Simulation summary

PBE run on corundum-type Ti2O3 (No. 167) finished: volume per atom = 11 Å3/atom [experiment: volume = 10.53 Å³/atom (diffraction)]